Simulation summary

zircon (ZrSiO4) by r²SCAN -> electron Frohlich coupling 4.79, electron polaron binding 421 meV, electron polaron mass 17 m_e, hole Frohlich coupling 3.93, hole polaron binding 342 meV, mean longitudinal polar phonon 82 meV
ZnMnF6 [P-31c], temp. 300 K by r2SCAN+U -> frequency below which heat is carried (50%) 58 cm-1, frequency below which heat is carried (90%) 158 cm-1
La2ZnTi2O8 [P-4m2] by r²SCAN -> mean phonon frequency (La) 143 cm-1, mean phonon frequency (Zn) 157 cm-1, mean phonon frequency (Ti) 349 cm-1, mean phonon frequency (O) 399 cm-1
calcium tellurite [P2_1] by r²SCAN -> volume 17.2 Å³ per atom; vs observed: volume = 17.48 Å³/atom (diffraction)
YRhTe [F-43m], temp. 300 K by r²SCAN -> cubic forces at classical thermal displacements percent of harmonic 16, four phonon percent of heat carrying phonons scattering 12, tunnelling percent of conductivity 1
K3Fe2O4 [Fdd2], at 300 K by r2SCAN+U -> lattice thermal conductivity (a) 1.8 W/(m K), lattice thermal conductivity (b) 2.0 W/(m K), lattice thermal conductivity (c) 1.2 W/(m K)
YMgIn [P-62m], electron carriers by r2SCAN + spin-orbit coupling (remark: The undoped crystal's own electrons and holes change the coefficient by 10 μV/K or more up to 10²¹ per cm³ at 300 K, up to 10²¹ at 600 K and up to 10²¹ at 900 K, and the second set's often at heavier doping and lower temperature too. Those values hang on the overlap, and on giving electrons and holes the same relaxation time. r2SCAN can close a real gap. HSE06 gives these bands no gap) -> Seebeck coefficient at 900 K (doping 1e+18 per cm³) -24 μV/K, Seebeck coefficient at 900 K (doping 1e+19 per cm³) -24 μV/K, Seebeck coefficient at 900 K (doping 1e+20 per cm³) -28 μV/K, Seebeck coefficient at 900 K (doping 1e+21 per cm³) -45 μV/K
Ba3Si2B6O16 [P-1], temp. 300 K by r²SCAN -> median speed (heat carriers along the best direction) 2.3 km/s, median lifetime (heat carriers along the best direction) 4.9 ps
CsNiI3 [P6_3/mmc], temp. 300 K by r2SCAN+U+rVV10 -> lattice thermal conductivity (a) 0.36 W/(m K), lattice thermal conductivity (b) 0.36 W/(m K), lattice thermal conductivity (c) 1.1 W/(m K)
Ta2Ni3Se8 [Pbam] by r²SCAN -> electronic permittivity 14.5, ionic permittivity 1.78, refractive index 3.81, birefringence 0.527, reflectance below the gap 0.342, electronic polarisability 54.9 Å³ per formula unit
SrSn4Te5 [Immm] by HSE06 + spin-orbit coupling -> undoped conductivity over relaxation time (300 K) 9.1e-05 ×10¹⁸ per Ω m s, undoped conductivity over relaxation time (600 K) 0.033 ×10¹⁸ per Ω m s, undoped conductivity over relaxation time (900 K) 0.37 ×10¹⁸ per Ω m s
CaZnGe [P-6m2], electron carriers by r2SCAN + spin-orbit coupling (remark: The undoped crystal's own electrons and holes change the coefficient by 10 μV/K or more up to 10²¹ per cm³ at 300 K, up to 10²¹ at 600 K and up to 10²¹ at 900 K, and the second set's often at heavier doping and lower temperature too. Those values, of which some even have their sign reversed, hang on the overlap, and on giving electrons and holes the same relaxation time. r2SCAN can close a real gap. HSE06 gives these bands no gap) -> Seebeck coefficient at 600 K (doping 1e+18 per cm³) -7 μV/K, Seebeck coefficient at 600 K (doping 1e+19 per cm³) -7 μV/K, Seebeck coefficient at 600 K (doping 1e+20 per cm³) -7 μV/K, Seebeck coefficient at 600 K (doping 1e+21 per cm³) -6 μV/K
SrVF7 [P2_1/m] by HSE -> electronic permittivity 2.66, refractive index 1.63, birefringence 0.055, reflectance below the gap 0.057, electronic polarisability 9.36 Å³ per formula unit
WMoSe4 [P-6m2] by r2SCAN + spin-orbit coupling (remark: The undoped crystal's own electrons and holes change the coefficient by 10 μV/K or more up to 10¹⁸ per cm³ at 900 K, and the second set's often at heavier doping and lower temperature too. Those values hang on the gap, and on giving electrons and holes the same relaxation time. r2SCAN usually makes a gap too narrow. HSE06 gives these bands a gap of 1.27 eV) -> undoped conductivity over relaxation time (600 K) 0.00076 ×10¹⁸ per Ω m s, undoped conductivity over relaxation time (900 K) 0.032 ×10¹⁸ per Ω m s
Co2Al5 [P63/mmc] by r²SCAN -> mean linear thermal expansion (100 K) 4.1 ppm/K, mean linear thermal expansion (200 K) 8.1 ppm/K, mean linear thermal expansion (300 K) 9.5 ppm/K, mean linear thermal expansion (400 K) 10.1 ppm/K, mean linear thermal expansion (500 K) 10.4 ppm/K, mean linear thermal expansion (700 K) 10.7 ppm/K
Be3Mn4Ge3O12Se [P-43n] by r2SCAN+U and HSE06 -> elastic constant (C11) 151 GPa, elastic constant (C12) 91.8 GPa, elastic constant (C44) 47.4 GPa